MgV₂S₆ (C2/m), (001) in-plane biaxial strain of -3% | SOGGA11-X | calculated Eg (direct) 3.297 eV
ScGaN₂ (P4/nmm), cell parameters taken from ScInN₂ | rSCAN | calculated Eg (direct) 1.136 eV
ZnAu₂SiS₄ (Pmn2₁) | HSE | calculated Eg (direct) 2.588 eV
CuBC₄N₄ (P-43m), uniaxial [001] strain of -4.5%, laterally clamped | r2SCAN+D4 | calculated Eg (direct) 3.689 eV
CaYAgTe3 (Cmcm) | HSE12s+SOC | calculated Eg (direct) 1.385 eV
MgHg₂ZnTe₄ (P3m1), sheared by +1.12% between the [11-20] and [0001] axes | RS-DDH | calculated Eg (direct) 0.750 eV
Cd₃HgZn₂Te₆ (Cm) | HISS | calculated Eg (direct) 1.668 eV | hole effective mass mh* harmonically averaged over directions 0.248 m0
ZrSnPtS₆ (P3m1), sheared by +2.25% between the [11-20] and [1-100] axes | DFT-LDA | calculated Eg (direct) 1.132 eV
Be₂CdZnSe₄ (R3m) | DFT-LDA | calculated Eg (direct) 1.435 eV
InGa₃P₄ (R3m) | HSEsol+SOC | calculated Eg (direct) 1.782 eV
Ca₃Ga₂O₆ (I4/mmm), under 3 GPa pressure | HSE | calculated Eg (direct) 4.297 eV
TiSn₂S₃Se₃ (P3m1) | rVV10 | calculated Eg (direct) 0.371 eV
monoclinic ZrO2 (P21/c), at 15 GPa | GGA-PBEsol | calculated Eg (direct) 4.244 eV; vs experiment: ZrO2 (monoclinic, P21/c) at ambient pressure: smallest direct gap = 5.3 eV (electron energy loss spectroscopy)
Ga₂AsSb (P-4m2), (001) in-plane biaxial strain of +2.25% | B1WC | calculated Eg (direct) 0.473 eV; vs experiment: unstrained GaAs0.5Sb0.5 (alloy, F-43m): band gap = 0.81 eV
K2ThCu2S4 (C2/m), at 4.5 GPa | r2SCAN+D3(BJ) | calculated Eg (direct) 1.086 eV; vs experiment: K2ThCu2S4 (C2/m) at ambient pressure: band gap = 2.17 eV (optical measurement)
LiO (P-6m2), under 12 GPa pressure | GLLB-SC | calculated Eg (direct) 4.117 eV; vs experiment: LiO (P63/mmc) at ambient pressure: optical gap = 3.0 eV (powder, 295 K, UV/Vis diffuse reflectance)
MgHg₄Se₂Te₃ (R3m), cell parameters taken from CdHg₄Se₂Te₃ | PBE0 | calculated Eg (direct) 0.577 eV
Cu3TaS2Te2 (Cmm2), at 2 GPa | WC | calculated Eg (direct) 1.571 eV
YHOSe (P2₁/m), (001) in-plane biaxial strain of -3% | HSE | calculated Eg (direct) 3.530 eV | energy relative to the unstrained structure 13.22 meV/atom | ⟨σ∥⟩ (tension positive) -4.293 GPa
AuO (I4₁/a) | DFT-LDA | calculated Eg (direct) 0.674 eV
CdIn₂GeO₆ (R-3), cell parameters taken from CdIn₂SiO₆ | GGA-PBEsol | calculated Eg (direct) 1.228 eV
Ca₃SeC₃ (Cmmm), uniaxial [010] strain of +1.5%, laterally clamped | r²SCAN | calculated Eg (direct) 0.668 eV
KNaTl₂I₄ (P2/m) | HSE | calculated Eg (direct) 3.564 eV
Mg₄SSe₃ (Pm-3m) | DD-PBE0 | calculated Eg (direct) 2.889 eV
rhombohedral LaGaO₃ (R-3c), under 10 GPa pressure | r²SCAN | calculated Eg (direct) 5.113 eV; vs experiment: LaGaO3 (orthorhombic perovskite, Pnma) at ambient pressure: band gap = 4.4 eV
InAlBAs₃ (Pmn2₁) | HSE | calculated Eg (direct) 1.072 eV
LaHBrI (R3m), under 1.5 GPa pressure | rVV10 | calculated Eg (direct) 3.062 eV
SnCdSe2 (P-4m2) | CAM-B3LYP | calculated Eg (direct) 3.366 eV
cubic perovskite RbTaO₃ | HSE | calculated Eg (direct) 3.828 eV
ZnGeO₃ (P-1) | HSE | calculated Eg (direct) 4.150 eV
MgHgZn₂Te₄ (P3m1) | GGA-PBEsol | calculated Eg (direct) 0.458 eV
CsKCd₂SPo₂ (Cm), (001) in-plane biaxial strain of +2.4% | r2SCANh | calculated Eg (direct) 1.867 eV | energy relative to the unstrained structure 4.003 meV/atom | ⟨σ∥⟩ (tension positive) 0.707 GPa